- RuFe$_3$Ca$_2$Si$_2$P$_2$ (C2, #5): PET-OMat-S (machine-learned potential) shear modulus (Hill average) 78.41 GPa, Young's modulus (Hill average) 188.1 GPa, highest zone-centre vibration of the computed cell 423.7 cm⁻¹, energy of mixing from CaFe2SiP and CaRu2SiP in the I4mm structure 13.03 meV/atom, Poisson's ratio (Hill average) 0.199, longitudinal speed of sound in a polycrystal 6.405 km/s
- CoNiCu6Al4 (C2/m): EV93 magnetic moment 0.18 μB/atom
- ZrCoBC (P4/nmm): SevenNet-0 (machine-learned potential) lowest optical phonon at the zone centre (negative if imaginary) 94.94 cm⁻¹
- intermetallic SrCa$_3$Rh(001) surface (P$\bar{1}$, #2), thickness t = 21.1 Å: DFT-HSE06 density of states within about 0.2 eV of the Fermi level 0.552 states/eV per atom
- BaScTe$_3$ (barium scandium telluride) (C2/m, #12): DFT-PBEsol lattice constant a 14.53 Å, lattice constant b 6.002 Å, lattice constant c 8.379 Å, density 5.335 g/cm³, mean distance to the nearest neighbour 2.910 Å, β of the conventional cell 105.7 °
- intermetallic Ta$_2$W$_2$MoRu$_5$ (P2/m, #10), neutral Mo-on-Ru antisite (Mo$_{\mathrm{Ru}}$) (next to 6 Ru, 4 Ta and 4 W), 30-atom supercell, elemental reference states: DFT-PBEsol formation energy 0.08 eV
- La$_2$CuSi$_2$ (lanthanum copper silicide) (C2/m, #12): DFT-PBEsol density of states within about 0.4 eV of the Fermi level 0.621 states/eV per atom
- NpIrSn (P-62m), (10-10) surface, 6.3 Å film: DFT (LDA) magnetic moment 1.21 μB/atom
- CuH$_6$N$_2$Br (C2/c, #15), Cu-site Pb (Pb$_{\mathrm{Cu}}$), substitution level 1/4: MVS net spin moment of the cell 0.998 μB, largest spin moment on one atom 0.287 μB
- LaOs$_2$B$_2$ (lanthanum osmium boride) (Fddd, #70), neutral B vacancy (V$_{\mathrm{B}}$), 30-site supercell: DFT-PBEsol density of states within about 0.4 eV of the Fermi level 0.484 states/eV per atom
- ordered Ta$_{1.75}$Nb$_{1.25}$Cr (P$\bar{4}$3m, #215): DFT-r2SCAN density 12.35 g/cm³, mean distance to the nearest neighbour 2.761 Å, lattice constant a 6.388 Å, mean distance from Nb to its 8 nearest neighbours 2.766 Å, mean distance from Ta to its 8 nearest neighbours 2.767 Å
- intermetallic V$_3$MoRu$_{12}$ (Imm2, #44): PET-OMAD-S (machine-learned potential) shear modulus (Hill average) 127.5 GPa, Young's modulus (Hill average) 332.7 GPa, highest zone-centre vibration of the computed cell 263.4 cm⁻¹, energy of mixing from VRu3 and MoRu3 in the P63/mmc structure 2.057 meV/atom, Poisson's ratio (Hill average) 0.304, longitudinal speed of sound in a polycrystal 6.311 km/s
- intermetallic PdNi$_5$(10$\bar{1}$0) surface (P$\bar{3}$m1, #164), thickness t = 11.0 Å: MEAM (force field) surface energy 1.70 J/m2
- intermetallic MgZr$_3$ (P4/mmm, #123), Zr-site Hf (Hf$_{\mathrm{Zr}}$) (next to 12 Zr), substitution level 1/27: DFT-r2SCAN substitution energy -0.07 eV
- intermetallic Ta$_2$Ru (Cmcm, #63), neutral Ta vacancy (V$_{\mathrm{Ta}}$) (next to 4 Ru and 10 Ta), 36-site supercell: HISS density of states within about 0.4 eV of the Fermi level 0.384 states/eV per atom
- Cr3Pd (Pm-3n): DFT-PBEsol bulk modulus 260 GPa
- Al$_9$Pt$_3$Ir$_3$W$_5$Mo$_4$ (P1, #1): DFT-HSE06 calculated band gap 0.00 eV
- Mn$_2$Ge (manganese germanide) (P6$_3$/mmc, #194), Mn-site Ga (Ga$_{\mathrm{Mn}}$) (11-fold site), substitution level 1/24: DFT-r2SCAN lattice constant a 4.260 Å, lattice constant c 5.323 Å, mean distance from the doped site to its 11 nearest neighbours 2.692 Å, change in volume per atom 1.317 %
- intermetallic Pt$_8$Pd (I4/mmm, #139): PET-MAD-S 1.6 (machine-learned potential) lowest optical phonon at the zone centre (negative if imaginary) 91.75 cm⁻¹
- HgGa$_2$Se$_2$ (mercury gallium selenide), (010)-oriented film, ~9 Å thick ({11-20} of the parent hexagonal lattice), outermost Se replaced by S: DFT-PBEsol calculated smallest direct gap 0.954 eV
- barium ruthenate (P6$_3$mc, #186), Ru-site Fe (Fe$_{\mathrm{Ru}}$), dopant: Fe, 16.7%: DFT-HSE06 (remark: doubtful: the cells may be in different spin or electronic states, so their differences needn't come from the stated change) density of states within about 0.4 eV of the Fermi level 0.009 states/eV per atom
- hexagonal holmium oxide: TASK (remark: not the ground state) calculated band gap 1.56 eV [measured: Ho2O3 (Ia-3): band gap 5.42 eV]
- Sn$_2$Si$_6$C$_7$Ge (Cm, #8), neutral Si vacancy (V$_{\mathrm{Si}}$) (site 6 of 6), 32-atom supercell, elemental reference states: DFT-PBEsol (remark: doubtful: the cell, or its vacuum, may be too small for this result) formation energy 5.33 eV
- CrGe$_2$ (chromium germanide) (Pnma, #62): DFT-PBEsol lattice constant a 6.154 Å, lattice constant b 3.337 Å, lattice constant c 8.167 Å, density 7.813 g/cm³, mean distance to the nearest neighbour 2.475 Å, shortest distance between two atoms 2.444 Å
- AgTeF6 (Fm-3m), neutral F interstitial, 32-atom cell, from the pure elements: DFT-r2SCAN formation energy 0.21 eV
- Lu$_5$Ga$_3$O (lutetium gallium oxide) (Fmmm, #69), neutral Lu vacancy (V$_{\mathrm{Lu}}$) (4-fold site), 36-atom supercell, elemental reference states: DFT-PBEsol formation energy 2.44 eV
- beryllium telluride (F$\bar{4}$3m, #216), Be-site Pt (Pt$_{\mathrm{Be}}$), substitution level 1/16: DFT-HSE06 (remark: doubtful: the k-mesh, or the interpolation on it, may be too coarse) net spin moment of the cell 0.250 μB, largest spin moment on one atom 0.082 μB
- intermetallic Mn$_3$FeAl$_4$ (P4/mmm, #123), Fe-site Os (Os$_{\mathrm{Fe}}$), substitution level 1/4: DFT-PBEsol lattice constant a 2.849 Å, lattice constant c 12.19 Å, mean distance from the doped site to its 8 nearest neighbours 2.500 Å, change in volume per atom 1.253 %
- zinc-blende ZnPo(110) surface, thickness t = 20.0 Å: HISS calculated band gap 1.27 eV
- ordered Cd$_{0.5}$Hg$_{0.5}$S(11$\bar{2}$0) surface (P3m1, #156), thickness t = 4.1 Å: HSE12s calculated band gap 2.76 eV
- trinickel aluminide (P6$_3$/mmc, #194): DFT (LDA) density of states within about 0.2 eV of the Fermi level 1.167 states/eV per atom, spin polarisation near the Fermi level -16.80 %, largest spin moment on one atom 0.100 μB [measured: Ni3Al (cubic Cu3Au type (L1_2), Pm-3m): ordered moment 0.075 μB (for Ni, magnetisation)]
- Zn$_3$CdSe$_3$Te (Imm2, #44): DFT-PBEsol formation energy -0.55 eV/atom